How well do first-principles methods describe C6H6CoNO3P (P-1)?

Volume
- calculated, r2SCAN+rVV10: 9.78 Å³/atom
- experiment: 10.25 Å³/atom (180 K, diffraction)